DFT results

V3Nb2Al in P4/mmm was studied in PBEsol, where its density of states within about 0.2 eV of the Fermi level equals 0.957 states/eV per atom, its shear modulus (Hill average) equals 50.17 GPa, its Young's modulus (Hill average) equals 137.1 GPa, its elastic constant C11 equals 260.7 GPa, its elastic constant C12 equals 137.2 GPa and its elastic constant C13 equals 114.7 GPa.
As measured, CoFe0.5Al0.5 (Pm-3m) has an ordered moment of 2.68 μB (film, 10 nm, for Fe, 300 K, XMCD sum rules). Within AM05, L21 Co2FeAl is found to have a density of states within about 0.2 eV of the Fermi level of 0.309 states/eV per atom, a mean Fermi velocity of 5.563 10⁵ m/s, a spin polarisation near the Fermi level of 42.33 % and a largest spin moment on one atom of 2.678 μB.
Within r2SCAN, ZnInF6 in R-3 is found to have a density of states within about 0.2 eV of the Fermi level of 0.959 states/eV per atom.
Within PBEsol+D3(BJ), InBPSb in P2221 (remark: doubtful) is found to have a density of states within about 0.2 eV of the Fermi level of 0.467 states/eV per atom.
Within r2SCAN, TiIr in Pm-3m (at 12 GPa) is found to have a density of states within about 0.2 eV of the Fermi level of 1.638 states/eV per atom.
Mn4GaC2As in P-6m2 was studied in PBEsol, where its density of states within about 0.2 eV of the Fermi level equals 0.594 states/eV per atom, its spin polarisation near the Fermi level equals -23.62 % and its largest spin moment on one atom equals 1.752 μB.
Within LDA, Pt2NiSi3 in R3m (-3% biaxial strain in the (11-20) plane) is found to have a density of states within about 0.2 eV of the Fermi level of 0.431 states/eV per atom.
TaVCo4Mo2 in P-4m2 was studied in PBEsol, where its density of states within about 0.2 eV of the Fermi level equals 1.220 states/eV per atom.
Zr2Ir2InAl in P-6m2 was studied in r2SCAN, where its density of states within about 0.2 eV of the Fermi level equals 0.606 states/eV per atom.
Within PBEsol, Mg6CuGa in Amm2 (remark: doubtful: the k-mesh, or the interpolation on it, may be too coarse) is found to have a density of states within about 0.2 eV of the Fermi level of 0.292 states/eV per atom.
La2Au4Zn2AlGa in C222 (+1.8% shear strain between [100] and [010]) was studied in HSE06 (remark: doubtful: the k-mesh, or the interpolation on it, may be too coarse), where its density of states within about 0.2 eV of the Fermi level equals 0.541 states/eV per atom.
Within LDA, SnS in P-6m2 is found to have a density of states within about 0.2 eV of the Fermi level of 0.279 states/eV per atom and a mean Fermi velocity of 7.261 10⁵ m/s.
Within r2SCAN, Co4Pd3 in I4/mmm is found to have a density of states within about 0.2 eV of the Fermi level of 0.790 states/eV per atom, a spin polarisation near the Fermi level of -63.46 % and a largest spin moment on one atom of 1.992 μB.
Within PBEsol+SOC, UNi5Al2 in I4/mmm is found to have a density of states within about 0.2 eV of the Fermi level of 1.160 states/eV per atom, a largest spin moment on one atom of 0.832 μB and a largest orbital moment on one atom, in size of 1.378 μB.
Within HSE06, NdScSb in I4/mmm is found to have a density of states within about 0.2 eV of the Fermi level of 0.378 states/eV per atom, a spin polarisation near the Fermi level of 66.02 % and a largest spin moment on one atom of 3.393 μB.
Within HSE06, Sc5Pt4Ga in P4/mmm (remark: doubtful) is found to have a density of states within about 0.2 eV of the Fermi level of 0.345 states/eV per atom.
Measurements on unstrained Mn3Si (D0_3, Fm-3m) find an ordered moment of 0.19 μB (for Mn, 4.2 K, B/D sites). D03 trimanganese silicide (+0.5% biaxial strain in the (001) plane) was studied in r2SCAN, where its density of states within about 0.2 eV of the Fermi level equals 0.572 states/eV per atom, its mean Fermi velocity equals 2.634 10⁵ m/s, its spin polarisation near the Fermi level equals 59.88 % and its largest spin moment on one atom equals 2.872 μB.
NbSe in P-6m2 (on the lattice of NbS) was studied in PBEsol, where its density of states within about 0.2 eV of the Fermi level equals 0.532 states/eV per atom and its mean Fermi velocity equals 6.013 10⁵ m/s.
Sc2PAs in P63/mmc was studied in optB88-vdW, where its density of states within about 0.2 eV of the Fermi level equals 0.166 states/eV per atom.
Within r2SCAN, Ni6Al in R-3 is found to have a density of states within about 0.2 eV of the Fermi level of 1.051 states/eV per atom, a spin polarisation near the Fermi level of -55.20 % and a largest spin moment on one atom of 0.406 μB.
GeSi7C2 in R3m was studied in GFN1-xTB (tight binding), where its density of states within about 0.2 eV of the Fermi level equals 0.079 states/eV per atom.
Within r2SCAN, LaGa2 in P6/mmm is found to have a density of states within about 0.2 eV of the Fermi level of 0.457 states/eV per atom and a mean Fermi velocity of 5.216 10⁵ m/s.
Re3Co in P63/mmc was studied in rMS-RPBEl, where its density of states within about 0.2 eV of the Fermi level equals 0.906 states/eV per atom.
CuHfO3 in R-3 was studied in MS2, where its density of states within about 0.2 eV of the Fermi level equals 0.627 states/eV per atom, its spin polarisation near the Fermi level equals -100 % and its largest spin moment on one atom equals 0.684 μB.